First-principles data

According to a search for surface states (r2SCAN, from the crystal's gap and with no slab), ScNbN2 [P6_3/mmc, hexagonal] (remark: with no slab calculated) has a computed surface E_g with a semi-local functional of 0.00 eV.
At the r2SCANh level, Al32Ge16SeS15 [P-4] shows a total magnetic moment per atom of 0.00 Bohr magnetons per atom.
According to r2SCAN+D4, WNCl3 [P-1, triclinic] has a formation energy per atom of -0.97 eV per atom.
According to DFT-r2SCAN, Zn24Ga24PO24N23 [Cm, monoclinic] has a computed band gap of 0.53 eV.
According to DFT-r2SCAN, a neutral Hf vacancy (VHf) in rutile HfO2 [P4_2/mnm, tetragonal] has a total magnetic moment difference (cell with one vacancy minus perfect cell) of 2 μ_B.
According to the study of a defect (r2SCAN, against HSE06's band edges, with one trapped carrier's self-interaction removed), a Zn interstitial defect (Zn_i) in Ti3W2O12 [Pbcn, orthorhombic] has an E_f(defect) at E_F = (E_V + E_C)/2 for the most favorable chemical potentials of -1.48 eV and a formation energy of the interstitial with the Fermi level at midgap, referenced to the pure element of -2.78 eV.
At the a fit to the RPA's screening (on r2SCAN's bands) level, B16PoSe15 [Cm, monoclinic] shows a range-separation parameter μ of 1.28 Å⁻¹.
According to DFT-r2SCAN, a (012)-oriented Hf4BN2 surface [Cmcm, orthorhombic] has an electron work function of 4.19 eV.
At the DFT-r2SCAN level, a Ga interstitial defect (Ga_i) in Ti2Ge3Si [C222_1, orthorhombic] (remark: with the framework broken) shows a Ga–host binding energy for a single guest atom of -3.04 eV.
At the an optimally tuned hybrid (PBE-based) level, Mg3MoN4 [Pmn2_1, orthorhombic] shows a tuned fraction of short-range exact exchange of 18.1 % and a spread Ω of the Wannier function used in the optimal tuning of 1.67 Å².
According to DFT-r2SCAN, a (2-10)-oriented LiSr3Pd surface [P-1, triclinic] has an electron work function of 2.63 eV.
At the r2SCAN+U level, SrCo2(AsO4)2 [I4_1cd, tetragonal] shows an average volume per atom of 12.1 Å3/atom. Measurements on SrCo2(AsO4)2 (P-1) find a volume of 12.70 Å³/atom (diffraction).
According to r2SCAN+U, GdMoO4F [P2_1/c, monoclinic] has a formation energy per atom of -2.96 eV per atom.
According to r2SCAN+rVV10, CuAlSnS4 [P4_122, tetragonal] has a shear elastic modulus of 45 GPa and an elastic modulus of 115 GPa.
At the DFT-r2SCAN level, Hf3Co2Au3 [P4/mmm, tetragonal] shows a shear elastic modulus of 52 GPa and an elastic modulus of 141 GPa.
According to r2SCAN+rVV10, LiYSc2Te4 [I4/mmm] has a formation energy per atom of -1.40 eV per atom.
According to r2SCAN+DMFT at 600 K with a fixed double counting, FeCo6 [C2/m, monoclinic] (double counting: fixed, kelvin: 600) has a magnetic-ion contribution to the states at the poorer edge of the DMFT gap (0 if there is no gap or a wide band sets it) of 0.00 %.
At the B3LYP level, SrCu7P8N16 [I-4, tetragonal] shows an average volume per atom of 10.5 Å3/atom.
According to DD-r2SCANH with spin-orbit coupling, natisite-type Na2TiGeO5 has a computed band gap of 7.14 eV.
At the r2SCAN+rVV10 level, K3In4Bi4 [Immm, orthorhombic] shows a crystal density of 6.22 g/cc, a decomposition energy ΔE_d (compound minus competing phases) of 39 meV atom⁻¹, an E_coh per atom of 2.45 eV per atom and a Fermi-level density of states of 0.25 per eV per atom.
According to r2SCAN+rVV10, against HSE06's band edges, N on Se's site in Mg2TeSe [R3m] has an acceptor CTL w.r.t. VBM of 0.52 eV and an ionisation energy of the defect's deepest level with respect to the closer band edge of 0.52 eV.
At the r2SCAN+U level, ZnNiSi2O6 [Pbca, orthorhombic] shows a shear elastic modulus of 64 GPa and an elastic modulus of 154 GPa.
At the DFT-r2SCAN level, Hf8O15 [P1, triclinic] (spin polarisation off) shows a crystal density of 10.07 g/cc and an E_coh per atom of 7.74 eV per atom.
According to r2SCAN+rVV10, a neutral Ag vacancy in Ag2CdGeTe2Se2 [C2] (Ag-rich) has a defect formation energy of 0.26 eV.
At the the study of adsorption in HSE06 (starting from r2SCAN+rVV10's structures) level, a (20-1)-oriented Rb2Cu2ZrS4 surface [C2/m, monoclinic] (remark: at this coverage) shows a H adsorption energy (HSE06) of 1.06 eV.
At the RPBE level, a (111)-oriented HfZn2Ge surface [P4/mmm, tetragonal] shows a RPBE adsorption energy of OH of -1.00 eV, a DFT-RPBE adsorption energy E_ads of Cl of -1.47 eV and a relative adsorption energy E_ad(Cl) − E_ad(OH) at the RPBE level of -0.466 eV.
At the DFT-HSE06 level, Ba2MgO3 [Immm] shows a computed minimum direct band gap of 3.03 eV.
According to DFT-r2SCAN, a (010)-oriented Ba5P2O2 surface [Ima2, orthorhombic] has a surface formation energy of 0.50 J m⁻².
According to DFT-r2SCAN, BiIrO4 [C2/c, monoclinic] has a crystal density of 10.45 g/cc, a decomposition energy ΔE_d (compound minus competing phases) of 7 meV atom⁻¹, an E_coh per atom of 4.50 eV per atom and a Fermi-level density of states of 0.28 per eV per atom.
According to DFT-PBEsol, AlB2 [P6/mmm, hexagonal] has a crystal density of 3.18 g/cc, a decomposition energy ΔE_d (compound minus competing phases) of 2 meV atom⁻¹ and a Fermi-level density of states of 0.12 per eV per atom. Measurements on it find a density of 3.19 g/cm³ (298 K).
According to DFT-PBEsol, AlSiCN [P3m1, trigonal] has a total magnetic moment per atom of 0.00 Bohr magnetons per atom.
According to r2SCAN+rVV10, Ti2V2C3 [C2/m, monoclinic] has a bulk modulus of 219 GPa.